Calculated properties

r²SCAN predicts that a Sb atom occupying a S lattice site (SbS) (site 1 of 3) in silver zinc tin sulfide (Ag₂ZnSnS₄) (Pmn2₁, no. 31) (1/16 substitution) has a net μ_spin per cell of 1 μ_B and a maximum local spin moment of 0.189 μ_B.
r²SCAN predicts that a (0001) thin film of Mg₃Au intermetallic (~8 Å thick) has a DOS near E_F (about ±0.2 eV) of 0.397 states/eV per atom.
As measured, InN (P63mc) has a volume of 15.39 Å³/atom (diffraction). PBEsol predicts that indium nitride (InN) has an average volume per atom of 15.5 Å3/atom.
HSE06@PBE gives GeC (P6̄m2, no. 187) a calculated band gap of 2.11 eV.
HSE06@PBE predicts that the (110) surface of zinc-blende SnC (5.3 Å film with H-terminated surfaces) has an electron affinity χ of 2.09 eV.
r²SCAN gives a neutral vacancy on the N sublattice (VN) in ordered Al₀.₅Ga₀.₅N (R3̄m, no. 166) (52-atom supercell) an average outward displacement of the defect's nearest neighbors of 0.025 angstrom and a largest displacement magnitude among host-lattice atoms of 0.103 angstrom.
PBE predicts that the (112̄0) surface of ordered Cd₀.₈Hg₀.₂S (R3m, no. 160) (4.2 Å thick) has an electron affinity χ of 4.03 eV.
HSE06@PBE gives the (11-20) surface of GaAlP2 (R3m) (11.7 Å film) an electron affinity χ of 4.06 eV.
Tersoff (force field) gives C₇Si (P3m1, no. 156) (remark: doubtful: it relaxed to a cell whose proportions differ from the given one's by over 8%) an average volume per atom of 6.9 Å3/atom.
HSE06 gives the (010) surface of magnesium zinc oxide (Mg₅ZnO₆) (Cmmm, no. 65) (12.7 Å thick) a calculated band gap of 3.95 eV.
rSCAN predicts that the (110) surface of CaSrPCl (P4/mmm, no. 123) (15.2 Å thick) (remark: doubtful: it includes the strain energy of another functional's geometry) has a surface energy σ of 0.33 J m-2.
rev-vdW-DF2 gives the (112̄0) surface of potassium yttrium fluoride (KYF₄) (R3̄m, no. 166) (7.9 Å thick) (remark: doubtful: it includes the strain energy of another functional's geometry) a surface energy σ of 0.49 J m-2.
HSE06 gives a (100) film of ZrTiO4 (about 8 Å thick) a calculated lowest direct bandgap of 4.811 eV.
In experiments on CsI (Pm-3m), the ionisation energy is 6.4 eV (photoemission threshold). r²SCAN predicts that the (110) surface of CsCl-type CsI (Pm3̄m, no. 221) (6.4 Å thick) has an ionization potential (IP) of 5.24 eV.
r²SCAN gives an Au atom occupying a Pt lattice site (AuPt) in PtCuAl₂ intermetallic (P4mm, no. 99) (1/8 substitution) a unit-cell parameter a of 2.813 angstrom, a cell length c of 7.254 angstrom, an average bond length at the dopant site (12 nearest neighbors) of 2.749 angstrom and a ΔV_atom/V_atom of 0.585 %.
rigid-ion Morse (force field) predicts that cobalt chromium iron oxide (CoCrFeO₄) (Imma, no. 74) (remark: not the ground state) has an average volume per atom of 10.4 Å3/atom.
r²SCAN predicts that S substituting for Br in Ti2N2ClBr (Pmm2) (1 in 4) (remark: doubtful: the moment doesn't fit the electron count, so bands are partly filled on this k-mesh) has a calculated maximum bandgap in the neighbourhood of the Fermi energy of 0.935 eV and a calculated gap between the highest occupied and lowest unoccupied levels of 0.000 eV.
PBE predicts that RuNiAl₂ intermetallic (P4/mmm, no. 123) (remark: doubtful: it includes the strain energy of another functional's geometry) has a heat of formation of -0.69 eV/atom.
PBE gives a neutral Ti vacancy in TiNbSi4 (F222) (36-atom cell, from the pure elements) (remark: doubtful: it includes the strain energy of another functional's geometry) a defect formation energy of 3.86 eV.
In the lab, Sb2STe2 (R-3m) shows a work function of 5 eV (single crystal, (0001) face, two-photon photoemission). PBE+D3(BJ) gives a nanosheet of Sb₂STe₂ (R3m, no. 160) (3-layer-thick film) (remark: doubtful) a work function of 3.87 eV.
HSE06@PBE gives the (100) surface of monoclinic Ga₂O₃ (6.1 Å thick) an ionization potential (IP) of 8.41 eV.
PBE gives ordered Sn₀.₂₅Si₀.₂₅Ge₀.₅ (Cm, no. 8) an elastic Debye temperature θ_D of 323.0 K.
LDA predicts that MgCdGa4O8 (F-43m) has an effective mass of electrons of 0.25 m0.
WC gives the (0001) surface of hcp Ag (P6₃/mmc, no. 194) (9.6 Å thick) a DOS near E_F (about ±0.2 eV) of 0.305 states/eV per atom.
PBEsol gives the (010) surface of Fe₃Co intermetallic (Cmmm, no. 65) (6.0 Å thick) a net magnetization of 2.45 μB/atom.
PBE gives Sc₂BaB₂O₇ (R32, no. 155) a heat of formation of -2.99 eV/atom.
r²SCAN+D3(BJ) predicts that a nanosheet of BiSbSeTe₂ (P2/m, no. 10) (1-layer) has an ionization potential (IP) of 5.29 eV.
PBE+D3(BJ) gives Se₅S₄ (P1, no. 1) an average distance from S to its 2 nearest neighbors of 2.268 angstrom.
PET-OMAD-S (machine-learned potential) gives the (001) surface of scandium zirconium carbide (ScZr₂C₃) (I4/mmm, no. 139) (6.9 Å thick) a surface energy σ of 1.70 J m-2.
PBEsol gives the (100) surface of ZnPbPF (P4/nmm, no. 129) (5.9 Å thick) an electron affinity χ of 4.08 eV.
r²SCAN predicts that the (111) surface of L12 Pt₃Mn (Pm3̄m, no. 221) (6.7 Å thick) has a net magnetization of 1.24 μB/atom.
LDA predicts that neutral Ge on the C site (GeC) in Si₂CGe (R3m, no. 160) (28-atom simulation cell, with respect to the elemental phases) has a defect formation energy of -1.12 eV.